NaAg(CN)2 (C2/c): theory against experiment

### Volume
| source | value | notes |
|---|---|---|
| measured | 17.61 Å³/atom | diffraction |
| r²SCAN | 17.14 Å³/atom | calculated |
| HSE | 18.61 Å³/atom | calculated |